First-principles data

With r²SCAN, we obtain for trigonal TlPdYb (P31m) (remark: doubtful) an a-axis lattice constant of 7.749 Å.

With mBEEF, we obtain for rhombohedral AlCdSbSe (R3m) a me* of 0.13 m₀.

Calculations on Sr substituting for Y in Ba2YB2O6Cl (P21/m) (1 in 4) with mBEEF (remark: doubtful: it includes the strain energy of another functional's geometry) yield a substitution energy of 4.35 eV.

Calculations on a Mn_{Pt} center (site 3 of 4) in monoclinic Pt3Nb (P21/m) (1 in 24) with GGA-PBEsol yield a DOS near EF (about ±0.4 eV) of 0.561 states/eV per atom, an electron spin polarization in an energy window around EF of -11.52 %, a total magnetic moment per cell of 3.611 Bohr magnetons and a maximum atom-resolved spin moment of 3.365 Bohr magnetons.

Calculations on monoclinic Ni5PtPdCo2 (Cm) with r²SCAN yield a mean bond length at the Pt site for 12-fold coordination of 2.576 Å and a mean bond length at the Pd site for 12-fold coordination of 2.578 Å.

With r²SCAN, we obtain for tetragonal SnAg2Y2 (P4/mbm) a mean atomic volume of 23.7 Å³ per atom.

Calculations on Sr2Pd4As3 (I-4m2) with HSE yield a DOS near EF (about ±0.4 eV) of 0.299 states/eV per atom.

With HSE, we obtain for Nb3WMo2 (Cmmm) a DOS near EF (about ±0.4 eV) of 0.602 states/eV per atom.

With PBEsol+DMFT, we obtain for a neutral O vacancy (3-fold site) in MnPt3O6 (Cmmm) (30-atom cell) (remark: not the ground state) a largest persistent d-electron local moment in the paramagnet of 4.857 Bohr magnetons and a largest instantaneous d-electron local moment of 4.871 Bohr magnetons.

With r2SCAN+SOC, we obtain for a Ta_{Ti} center in orthorhombic CuPdRhTi (Pmmm) (1 in 8) a DOS near EF (about ±0.4 eV) of 0.503 states/eV per atom.

Calculations on a V_{Zr}^{0} center (site 2 of 3) in monoclinic Zr5P2Se4 (C2/m) (33-atom cell) with HSE06+D3(BJ) yield a DOS near EF (about ±0.4 eV) of 0.300 states/eV per atom.

With HSEsol+SOC, we obtain for the (110) surface of OsRuP4 (P2/m) (5.0 Å film) a computed bandgap energy of 0.57 eV.

With r²SCAN, we obtain for a (101)-oriented surface of tetragonal ZrCu2F8 (I422) (4.7 Å film) a surface energy per unit area of 0.42 J m⁻².

Calculations on an Ag_{i}^{0} center in tetragonal Ag2Au3 (I4/mmm) (25-atom cell) with r²SCAN yield a DOS near EF (about ±0.4 eV) of 0.239 states/eV per atom.

With GGA-PBEsol, we obtain for a (110)-oriented surface of orthorhombic HfGe (Cmcm) (10.4 Å film) a surface energy per unit area of 2.29 J m⁻².

With GGA-PBEsol, we obtain for trigonal AgCoRu2 (P3m1) a DOS near EF (about ±0.2 eV) of 0.880 states/eV per atom, a mean Fermi velocity ⟨vF⟩ of 3.833 10⁵ m/s, an electron spin polarization in an energy window around EF of -1.01 %, a G_VRH of 97.62 GPa, an E_VRH of 255.6 GPa and a C11 of 424.8 GPa.

Calculations on S substituting for I in a sheet of SrHI (1 in 8) with r2SCAN+rVV10 (remark: doubtful) yield a VBM depth below vacuum of 6.76 eV.

With r²SCAN, we obtain for a (110)-oriented surface of cubic Fe2MnGe (F-43m) (7.9 Å film) a magnetic moment of 2.22 μB/atom.

Experiment gives bulk GaInP2 (alloy, F-43m) a band gap of 1.9 eV (295 K). With PBEsol+D3(BJ), we obtain for a (010)-oriented surface of monoclinic GaInP2 (Cm) (10.0 Å film) a computed smallest valence-to-conduction band gap at the same k-point of 1.286 eV.

Calculations on Mg2Y3In (P-3m1) with PET-MAD-S 1.6 (machine-learned potential) yield an incompressibility of 50 GPa.

With WC, we obtain for a Zn_{Te}^{0} center (next to 2 Cd and 2 Mg) in orthorhombic ZnCdMg2Te4 (Pmm2) (32-atom cell, from the pure elements) (remark: doubtful: it includes the strain energy of another functional's geometry) a formation enthalpy of 3.49 eV.

Calculations on a (001)-oriented surface of monoclinic Ag2SrTe2 (C2/c) (6.8 Å film) with GGA-PBEsol yield a conduction band minimum below the vacuum level of 3.84 eV.

With optB86b-vdW, we obtain for a Sb_{Zn} center (next to 1 Se and 3 Te) in trigonal Zn3MgSe2Te2 (P3m1) (1 in 12) a computed highest occupied to lowest unoccupied eigenvalue gap of 0.000 eV.

Calculations on a Vac_{V}^{0} center (site 1 of 2) in trigonal V2Nb3HfN6 (P3m1) (48-atom cell, from the pure elements) with PET-MAD-S 1.6 (machine-learned potential) yield a formation enthalpy of 2.94 eV.

With HISS, we obtain for a (100)-oriented surface of orthorhombic Cd2KF5 (Immm) (8.7 Å film) a conduction band minimum below the vacuum level of 2.57 eV.

With r²SCAN, we obtain for cubic Cu4AgHf (F-43m) a DOS near EF (about ±0.4 eV) of 0.422 states/eV per atom.

With r²SCAN, we obtain for a (100)-oriented surface of tetragonal Al4InPSb4 (I-4) (19.2 Å film) a VBM depth below vacuum of 5.19 eV.

Calculations on tetragonal HgPdCs2Cl6 (I4/mmm) with HSE yield a computed smallest valence-to-conduction band gap at the same k-point of 3.041 eV.

With r²SCAN, we obtain for a S_{Se} center in tetragonal Mn2Sr2OSe2F2 (I4/mmm) (1 in 8) a total magnetic moment per cell of 0.000 Bohr magnetons and a maximum atom-resolved spin moment of 4.137 Bohr magnetons.

Calculations on RuCo3Cu4Au (Imm2) with GGA-PBEsol yield a computed bandgap energy of 0.00 eV.

Calculations on a V_{In}^{0} center (site 2 of 3) in orthorhombic AlIn6Sb7 (Imm2) (28-atom cell, from the pure elements) with r²SCAN (remark: doubtful) yield a formation enthalpy of 2.84 eV.

Calculations on a (001)-oriented surface of orthorhombic PtZrGe (Pnma) (3.8 Å film) with HSEsol yield a work function φ of 3.77 eV.